Simulation summary

rhombohedral Cd2 Se1 Te1 (R3m, no. 160) by SCAN (remark: doubtful: it includes the strain energy of another functional's geometry) -> ΔH$_f$ -0.6 eV per atom
cubic K$_2$TeCl$_6$, at 4 GPa by PET-OMat-S (machine-learned potential) -> average volume per atom 26 A^3/atom [lab value: K2TeCl6 (Fm-3m) at ambient pressure: volume 28.96 Å³/atom (diffraction)]